First-principles data

1. Ba2As2Se5 (P21), neutral native Ba interstitial (Ba_i), 36-atom cell: PBE theoretical largest energy gap near the Fermi level 0.841 eV, theoretical gap between the highest occupied and lowest unoccupied levels 0.000 eV [experiment: undoped Ba2As2Se5 (monoclinic Ba2As2Se5 type, P21): band gap = 1.45 eV (powder, diffuse reflectance)]
2. ordered AlTe0.375Se0.375S0.25 (Pm): PBE+D3(BJ) mean atomic volume 25.9 Å3/atom
3. ScAl2N3 (P-3m1), neutral Al-on-Sc antisite defect (AlSc), 36-atom cell: r2SCAN0 theoretical gap between the highest occupied and lowest unoccupied levels 4.417 eV
4. FePtNi6 (P4/mmm), neutral Ni monovacancy (VNi) (next to 8 Ni and 4 Pt), 32-atom cell: PBEsol mean outward NN displacement Δr around the defect -0.022 Å, largest displacement magnitude among host-lattice atoms 0.072 Å
5. fcc Cu, substitutional Co (CoCu), 1 in 27: PBEsol lattice parameter a 3.567 Å, average distance from the dopant site to its 12 nearest neighbors 2.510 Å, volume change per atom -0.326 %
6. ZrSiO4 (I-4m2), (100) surface, 5.6 Å film: rigid-ion Morse (force field) surface energy σ 1.71 J/m²
7. InGa2AlSb3As (Cm): SevenNet-l3i5 (machine-learned potential) modulus of rigidity (Hill average) 18.10 GPa, polycrystalline Young's modulus (Hill) 47.41 GPa, highest Γ-point phonon frequency of the simulation cell 288.1 1/cm, energy relative to the composition-weighted average of InGa2AlSb4 and InGa2AlAs4 in their Cm forms 15.60 meV/atom, VRH Poisson's ratio 0.310, hardness (Vickers, empirical estimate) 2.733 GPa
8. Na5Cl3Br2 (C2/m): PBEsol (remark: without LO-TO splitting) highest Γ-point phonon frequency 188 1/cm
9. bcc Fe (Im-3m), (001) face, 7.0 Å film: AM05 work function φ 3.57 eV [experiment: work function = 4.4 eV ((001) face, approximate value)]
10. CuSn4 (Ccce), (110) surface, 8.5 Å film: PBE surface energy σ 0.39 J/m²
11. LaIrSi3 (I4mm): PBEsol electronic density of states near the Fermi level (within about 0.4 eV) 0.314 states/eV per atom
12. NbW3S2Se6 (P3m1), Br on the Se site (BrSe) (site 1 of 6), 1 in 18: r2SCAN+D3(BJ) lattice parameter a 3.299 Å, c-axis lattice parameter 25.46 Å, average distance from the dopant site to its 3 nearest neighbors 2.634 Å, volume change per atom -0.760 %
13. YNiAl (P-62m), (10-10) surface, 18.1 Å film: PBE theoretical band gap 0.00 eV
14. BaIn4 (I4/mmm): PBEsol formation energy per atom -0.39 eV/atom
15. Cs3TaO8 (I-42m), N on the O site (NO) (site 1 of 2), 1 in 16: PBEsol total spin magnetic moment of the cell 1 μB, maximum local spin moment 0.432 μB
16. Li2BaTa2O7 (I4/mmm), neutral Li monovacancy (VLi), 24-atom cell: PBEsol mean outward NN displacement Δr around the defect 0.105 Å, largest displacement magnitude among host-lattice atoms 0.107 Å